DFT results

formula, space group, functional, volume per atom [Å³/atom], measured
orthorhombic Re2SeS3, Imm2, vdW-DF-cx, 17.9, -
hexagonal SrY3Te4, P6_3mc, r2SCAN+rVV10, 30.8, -
trigonal Ga2Al, P-3m1, DFT-r2SCAN, 17.0, -
orthorhombic CuRhO2, Pmna, r2SCAN+U, 11.5, CuRhO2 (R-3m): volume = 11.71 Å³/atom (diffraction)